How well do first-principles methods describe CH2CoO3 (R-3)?

### Volume
| source | value | notes |
|---|---|---|
| lab | 10.97 Å³/atom | 295 K, diffraction |
| r2SCAN+U+rVV10 | 10.61 Å³/atom | calculated |